Computed values

vacancy-ordered double perovskite Rb2TiCl6 (Fm-3m) | BLYP | theoretical minimum direct band gap: 2.076 eV
InGa3N4 (Pm) | PBE+D3 | electron effective mass m*: 0.11 m_e
GeSi₂O₆ (C2), +2.4% [100] uniaxial strain, lateral dimensions fixed | HSE03 | theoretical E_gap: 6.31 eV
ZrSi₂O₆ (C222), -2% uniaxial deformation along [100] | optB88-vdW (remark: doubtful) | directional harmonic mean hole mass ⟨1/m_h*⟩⁻¹: 1.998 m_e
In4O4SeS (P-6m2) | DFT (LDA) | volume per atom: 14.9 Å³/atom
barium antimonate (BaSb₂O₆) (P3̄1m), ε_biax = +2.4% in the (0001) plane | DFT-PBEsol | volume per atom: 16.3 Å³/atom [experimental value: unstrained BaSb2O6 (P-31m): volume 15.59 Å³/atom (294 K, diffraction)]
titanium nitride iodide (TiNI), 2D slab | PBE+U | EA: 4.95 eV
InAl₂As₃ (P3m1), +0.8% uniaxial deformation along [0001] | SevenNet-l3i5 (machine-learned potential) (remark: without LO-TO splitting) | highest Γ-point phonon frequency: 337 1/cm
BaSrHfSnO₆ (I4̄) | DFT (r2SCAN) | volume per atom: 13.9 Å³/atom
Zr₅CN₄ (C2/m) | MACE-MPA-0 (machine-learned potential) | lowest zone-center optical phonon frequency (negative if imaginary): 129.0 1/cm
PdPt₃Si₄ (Amm2) | DFT (LDA) | DOS within ~0.2 eV of E_F: 0.143 states/eV per atom
ordered Mg₀.₅Hg₀.₅S (R3m) | DFT (LDA) | directional harmonic mean hole mass ⟨1/m_h*⟩⁻¹: 0.257 m_e | Hill-averaged shear modulus G_H: 16.76 GPa | E_VRH: 46.21 GPa | elastic tensor component C11: 94.75 GPa | elastic tensor component C12: 54.87 GPa
In2GaP3 (P3m1), -1% biaxial strain in the (0001) plane | DFT-PBE | volume per atom: 24.2 Å³/atom
ZrMoN2 (P4/mmm) | DFT (LDA) | DOS within ~0.2 eV of E_F: 0.615 states/eV per atom | mean Fermi speed: 5.373 10⁵ m/s
cubic zirconia, under an applied pressure of 9 GPa | PBE0 | theoretical E_gap: 5.91 eV [experimental value: ZrO2 (cubic fluorite, Fm-3m) at ambient pressure: band gap 5.8 eV (indirect)]
NaAgCl₂ (R3̄m) | DFT-PBE | bulk modulus: 31 GPa